First-principles data

barium cadmium oxide BaCdO₂ (P3₁21, no. 152) | DFT (r2SCAN) | V/N 20 Å³ per atom; vs measured: BaCdO2 (Pnma): volume = 16.86 Å³/atom (diffraction)
K₂MgGeSe₂S₂ (C2, no. 5) | r2SCAN+rVV10 | V/N 25 Å³ per atom
YAlO3 (Imma), -3% uniaxial strain along [100] | PET-MAD-S 1.6 (machine-learned potential) | V/N 10 Å³ per atom; vs measured: unstrained YAlO3 (P63/mmc): volume = 12.34 Å³/atom (diffraction)
RuSn₂ intermetallic (I4/mcm, no. 140) | DFT (LDA) | V/N 19 Å³ per atom; vs measured: volume = 19.37 Å³/atom (diffraction)
PbCd₄Te₂Se₃ (Cm, no. 8) | DFT (r2SCAN) | V/N 33 Å³ per atom
coesite (SiO₂) (C2/c, no. 15), -1% biaxial strain in the (010) plane | Vashishta (force field) | V/N 12 Å³ per atom; vs measured: unstrained SiO2 (C2/c): volume = 11.38 Å³/atom (diffraction)
PtPd intermetallic (Pmmn, no. 59) | rMS-RPBEl | V/N 15 Å³ per atom
Zn6S2Te3Se (Cm) | DFT (r2SCAN) | V/N 25 Å³ per atom
ordered HgSe₀.₈Te₀.₂ (R3m, no. 160) | PET-OMat-S (machine-learned potential) | V/N 32 Å³ per atom
In₅GaAs₄Sb₂ (C222, no. 21) | HISS | V/N 29 Å³ per atom
Cd5SeTe4 (R3m), -2% biaxial strain in the (0001) plane | r2SCAN0 | V/N 33 Å³ per atom
ordered Mg₀.₅Zn₀.₅Te (P-4m2, no. 115) | AM05 | V/N 32 Å³ per atom
C15 TiCr₂ | HSE12 | V/N 13 Å³ per atom; vs measured: TiCr2 (P63/mmc): volume = 14.05 Å³/atom (diffraction)
Fe₂Pt₂Ga intermetallic (C2/m, no. 12) | SCAN+rVV10 (remark: doubtful: it relaxed to a cell whose proportions differ from the given one's by over 8%) | V/N 13 Å³ per atom
Mo₅Ru intermetallic (P4/mmm, no. 123) | OFR2 | V/N 15 Å³ per atom
SeS₂ (C2, no. 5), +0.5% uniaxial strain along [010] | BEEF-vdW (remark: doubtful: it relaxed to a cell whose proportions differ from the given one's by over 8%) | V/N 32 Å³ per atom
gold chromium sulfide AuCrS₂ (R-3m, no. 166), -2% biaxial strain in the (10-10) plane | PET-OMat-S (machine-learned potential) | V/N 19 Å³ per atom; vs measured: unstrained AuCrS2 (R3m): volume = 18.78 Å³/atom (diffraction)
SrAuIn2Ge (I4mm), +1% uniaxial strain along [110] | r2SCAN+SOC | V/N 25 Å³ per atom
CaBiAsO₆ (P312, no. 149), +0.5% biaxial strain in the (11-20) plane | DFT-PBEsol | V/N 13 Å³ per atom
lithium rhodium oxide Li₃RhO₄ (Cmmm, no. 65) | OFR2 (remark: not the ground state) | V/N 9 Å³ per atom
Tl₃AsSe₃ (R3m, no. 160), at 1 GPa | HSE03 | V/N 29 Å³ per atom; vs measured: Tl3AsSe3 (R3m) at ambient pressure: volume = 28.50 Å³/atom (diffraction)
PdGa₂ intermetallic (I4/mcm, no. 140) | PET-MAD-S 1.6 (machine-learned potential) | V/N 16 Å³ per atom
CuRh₂Al intermetallic (Fm-3m, no. 225) | LAK | V/N 14 Å³ per atom
Ag₂SiO₃ (P2₁/c, no. 14) | DFT (r2SCAN) | V/N 14 Å³ per atom; vs measured: Ag2SiO3 (P212121): volume = 13.35 Å³/atom (diffraction)
ordered Sn₀.₅Ge₀.₂Si₀.₃ (Imm2, no. 44), -0.8% biaxial strain in the (100) plane | DFT-PBEsol | V/N 27 Å³ per atom
ordered ZnS₀.₄Se₀.₄Te₀.₂ (R3m, no. 160), +3% biaxial strain in the (10-10) plane | SG4 | V/N 23 Å³ per atom
cesium sodium palladium hydride CsNaPdH₂ (I4mm, no. 107), -1.5% biaxial strain in the (001) plane | DFT-PBEsol | V/N 21 Å³ per atom
NaLiSrSiO₄ (I-4, no. 82) | optB88-vdW | V/N 12 Å³ per atom
Rb₃Cr₃TeS₅ (Cm, no. 8) | PET-OMat-S (machine-learned potential) | V/N 23 Å³ per atom
rock-salt CdS, +1.5% uniaxial strain along [001] | mBEEF | V/N 21 Å³ per atom; vs measured: unstrained CdS (F-43m): volume = 24.81 Å³/atom (diffraction)
scandium silver selenide ScAgSe₂ (R3m, no. 160) | DFT-PBEsol | V/N 23 Å³ per atom
titanium indium nitride Ti₂InN (R3m, no. 160) | DFT-PBEsol | V/N 14 Å³ per atom